1. RhCuRb2F6 in #225: DFT (PBEsol) (remark: doubtful) orientationally averaged effective hole mass (harmonic average) 0.896 mₑ
2. GaPtCr in #156: MACE-MPA-0 (machine-learned potential) formation energy from the elements -0.26 eV atom⁻¹
3. SnTi4SiC2 in #187: hybrid DFT (HSE06) (remark: doubtful: it includes the strain energy of another functional's geometry) formation energy from the elements -0.87 eV atom⁻¹
4. VMo4 in #87: PET-OMat-S (machine-learned potential) K0 239 GPa
5. Al2MgSe4 in #40: DFT (r2SCAN) electron effective mass 0.25 mₑ
6. Bi2Ca5O2 in #123, +2.4% biaxial strain in the (001) plane: hybrid DFT (HSE06) perpendicular strain ε⊥ along the (001) normal -1.036 %
7. Zr6Si2BC in C2/m: SCAN mean density of states in a window of roughly ±0.2 eV centred on EF 0.626 states/eV per atom
8. NbTa2N3 in #174: PET-OMat-S (machine-learned potential) V/N 11.6 A^3/atom
9. FePt3 in P4/mmm: OFR2 (remark: not the ground state) V/N 14.4 A^3/atom [expt.: FePt3 (Pm-3m): volume 14.42 Å³/atom (diffraction)]
10. Pb3ZrTiRuO9 in Amm2, -1.2% biaxial strain in the (100) plane: DFT (r2SCAN) mean density of states in a window of roughly ±0.4 eV centred on EF 0.121 states/eV per atom, degree of spin polarisation around EF -92.61 %, maximum local spin moment 1.208 μB, strain energy 3.197 meV per atom, average in-plane normal stress (+ tensile, − compressive) -3.357 GPa
11. Ni6Co2FeMn in #11: hybrid DFT (HSE06) mean density of states in a window of roughly ±0.4 eV centred on EF 0.324 states/eV per atom, degree of spin polarisation around EF -35.08 %, maximum local spin moment 3.841 μB
12. VZrTiTe6 in #8, +1.6% biaxial strain in the (001) plane: MS-PBEl mean density of states in a window of roughly ±0.2 eV centred on EF 0.299 states/eV per atom, degree of spin polarisation around EF 27.34 %, maximum local spin moment 1.754 μB